First-principles data

We ran LDA on 1T-TaS₂ and found that its near-Fermi-level density of states (DOS, window half-width ≈ 0.4 eV) is 0.464 states/eV per atom. We ran PET-OMat-S (machine-learned potential) on Mg substituting for Al in AlF3 (space group Pm-3m) (1 in 8) and found that its energy of substitution is 3.28 eV. We ran LDA on the (010) surface of GaAlAs2 (space group Cm) (8.0 Å film) and found that its electron affinity χ is 3.91 eV. We ran LDA on Ge₆Si (space group Cm) and found that its calculated gap between the highest occupied and lowest unoccupied levels is 0.027 eV. We ran LDA on the (100) face of Cr₃B₄ (space group Immm) (t_film = 7.3 Å) (remark: doubtful: it includes the strain energy of another functional's geometry) and found that its γ_surf is 4.30 J/m^2. In experiments on Hg0.8Cd0.2Te (alloy, F-43m), the highest zone-centre phonon is 152 cm⁻¹ (film, 300 K, far-infrared reflectivity). We ran PET-MAD-S 1.6+D3(BJ) (machine-learned potential) on CdHg₄Te₅ (space group R3m) (remark: without LO-TO splitting) and found that its highest-frequency Γ mode without LO–TO splitting is 151 cm^-1. We ran r²SCAN on Cs4SnGeI7Cl5 (space group P1) and found that its E_form is -1.38 eV per atom. We ran GGA-PBE on In₂Al₃GaN₆ (space group Cm) and found that its hole conductivity effective mass (directional harmonic mean) is 0.581 m_e and its mixing enthalpy with respect to Cm InAl₂N₃ and Cm InGa₂N₃ is 1.097 meV/atom.